compound & space group & system & functional & remark & result & experiment \\
\hline
intermetallic Y$_3$Tl & R-3m, rhombohedral & under +0.75% of biaxial strain in the (111) plane & SOGGA & - & average DOS within approximately ±0.4 eV of the Fermi level 1.221 states/eV per atom & - \\
AgCu2PS4 & Pmn21 & - & MS-PBEl & - & calculated E$_g$ 1.59 eV & - \\
AgCuSn & F-43m & (110) surface, 10.7 Å film & DFT-r2SCAN & - & avg. NN distance r$_{NN}$ 2.627 Å; separation of the film's two opposite outermost atomic planes 8.705 Å; minimum atomic pair distance r$_{min}$ 2.616 Å & - \\
Ag$_2$SiSTe$_2$ & Cmc2$_1$, orthorhombic & - & MS-B86bl & - & orientationally averaged effective hole mass (harmonic average) 0.641 mₑ; median optical transition energy 3.673 eV & - \\
LiNi2Si & Fm-3m & (110) surface, 3.9 Å film & DFT-HSE06 & doubtful: it includes the strain energy of another functional's geometry & γ$_{surf}$ 1.14 J m⁻² & - \\
tin platinum sulfide (SnPt$_3$S$_8$) & P2/m, monoclinic & two-dimensional crystal, 3 layers & HSE06+D3 & - & electron affinity 4.51 eV & - \\
Cd$_5$ZnS$_2$Te$_4$ & P3m1, trigonal & neutral V$_{Te}$ center (site 3 of 4), 48-atom cell, from the pure elements & r2SCAN+D3(BJ)-ATM+SOC & doubtful: it includes the strain energy of another functional's geometry & formation energy E$_f$ 2.80 eV & - \\
strontium manganese nickel oxide (Sr$_3$Mn$_2$NiO$_9$) & P-3m1, trigonal & - & PET-OMat-S (machine-learned potential) & - & VRH shear modulus G 61.59 GPa; VRH-averaged elastic modulus E 158.3 GPa; frequency of the highest optical mode at Γ in the computed cell 633.2 1/cm; VRH Poisson's ratio 0.285; longitudinal sound velocity v$_l$ (polycrystalline) 6.197 km/s; polycrystalline transverse sound velocity 3.397 km/s & - \\
chalcopyrite CuAlSe$_2$ & I-42d, tetragonal & B$_{Al}$ center, 1 in 8 & r2SCAN+D3(BJ)+SOC & - & ΔE$_{sub}$ 2.54 eV & - \\
intermetallic WPtNi(110) surface & I4mm, tetragonal & 7.7 Å film & DFT-PBEsol & - & average DOS within approximately ±0.2 eV of the Fermi level 1.013 states/eV per atom & - \\
B2 CoGa & Pm-3m & Ca substituting for Ga, 25% Ca & MS2 & - & average DOS within approximately ±0.4 eV of the Fermi level 0.368 states/eV per atom & - \\
Ga$_8$P$_6$AsSb & Amm2, orthorhombic & neutral Ga$_{P}$ center (site 3 of 3), 32-atom cell, from the pure elements & DFT-r2SCAN & - & formation energy E$_f$ 2.21 eV & - \\
HfSeTe & Pm, monoclinic & two-dimensional crystal, 1 layer & r2SCAN+D3(BJ) & - & formation energy -1.17 eV/atom & - \\
RhNiCuZn & F-43m & (110) surface, 10.2 Å film & DFT (LDA) & doubtful: it includes the strain energy of another functional's geometry & γ$_{surf}$ 2.12 J m⁻² & - \\
Pd$_3$PtNi$_4$Ge$_2$Ti$_2$ & I4mm, tetragonal & - & DFT-PBEsol & - & formation energy -0.42 eV/atom & - \\
intermetallic Zr$_4$PtCu(100) surface & I422, tetragonal & 10.0 Å film & DFT-r2SCAN & - & WF 3.24 eV & - \\
Cd4HgS4Te & Cm & (010) surface, 8.4 Å film & DFT-r2SCAN & - & γ$_{surf}$ 0.35 J m⁻² & - \\
In$_5$AlN$_5$As & P3m1, trigonal & neutral In$_{i}$ center, 36-atom cell, from the pure elements & r2SCAN-L & doubtful: it includes the strain energy of another functional's geometry & formation energy E$_f$ 1.30 eV & - \\
cobalt germanide (Co$_2$Ge) & P4/nmm, tetragonal & Al$_{Ge}$ center, 1 in 8 & PBEsol+DMFT & - & largest long-lived d-shell local moment in the paramagnetic state 0.490 μB; maximum short-time (τ = 0) d-shell moment 1.466 μB & - \\
intermetallic LaAg$_8$Cu$_4$ & C2/m, monoclinic & Pd$_{Ag}$ center (14-fold site), 1 in 16 & DFT-HSE06 & - & average DOS within approximately ±0.4 eV of the Fermi level 0.282 states/eV per atom & - \\
Mg5Si3 & Fmmm & Al substituting for Si (5-fold site), 1 in 12 & PET-MAD-S 1.6 (machine-learned potential) & - & ΔE$_{sub}$ 0.84 eV & - \\
lanthanum oxide (La$_2$O$_3$) & R-3c, rhombohedral & - & DFT-HSE06 & - & average volume per atom 17.6 Å³ per atom & La2O3 (Ia-3): volume 18.62 Å³/atom (diffraction) \\
chalcopyrite CuAlTe$_2$ & - & Ti$_{Al}$ center, 1 in 8 & GW (G0W0@r2SCAN) & - & calculated largest gap near E$_F$ 0.678 eV; calculated HOMO-LUMO energy gap ΔE$_{HL}$ 0.678 eV & undoped CuAlTe2 (chalcopyrite, I-42d): band gap 2.06 eV (300 K) \\
titanium germanide (TiGe$_2$) & - & slab model of the (0001) surface, about 11 Å thick, with Hf for the outermost Ti & DFT-PBEsol & - & avg. NN distance r$_{NN}$ 2.670 Å; height difference Δz between the highest and lowest atoms 9.117 Å; minimum distance d$_{min}$ from a substitution site to any atom in the rest of the slab 2.711 Å & - \\
MgHgZn$_2$SeS$_3$ & Cm, monoclinic & - & DFT-PBEsol & - & longitudinal sound velocity v$_l$ (polycrystalline) 4.324 km/s; polycrystalline transverse sound velocity 2.104 km/s; Debye temperature from elastic constants 250.1 K & - \\
hafnium titanium nitride (HfTi$_2$N) & Cmmm, orthorhombic & - & WC & - & average DOS within approximately ±0.2 eV of the Fermi level 0.422 states/eV per atom; average Fermi velocity 3.622 10⁵ m/s & - \\
FeBi2O6 & P42/mnm & Sb substituting for Bi, 1 in 8 & DFT-PBEsol & - & average DOS within approximately ±0.4 eV of the Fermi level 0.371 states/eV per atom; spin polarization near the Fermi level -4.97 %; total magnetic moment per cell 9.281 μB; highest spin magnetic moment among all atomic sites 2.447 μB & - \\
intermetallic ZrIn$_6$ & Fm-3m, cubic & - & WC & - & average DOS within approximately ±0.4 eV of the Fermi level 0.548 states/eV per atom & - \\
SrHfP2 & R3m & neutral Li interstitial, 28-atom cell, from the pure elements & DFT-HSE06 & doubtful: it includes the strain energy of another functional's geometry & formation energy E$_f$ -0.45 eV & - \\
rubidium potassium zinc phosphide (RbKZn$_2$P$_2$) & P-3m1, trigonal & (11-20) facet, 10.1 Å film & r2SCAN+rVV10 & - & γ$_{surf}$ 0.65 J m⁻² & - \\
Pd$_8$SbTe$_2$(100) surface & C2/m, monoclinic & 7.1 Å film & DFT-PBEsol & - & calculated E$_g$ 0.00 eV & - \\
intermetallic MgZnPt$_6$ & Fm-3m, cubic & - & DFT-r2SCAN & - & formation energy -0.49 eV/atom & - \\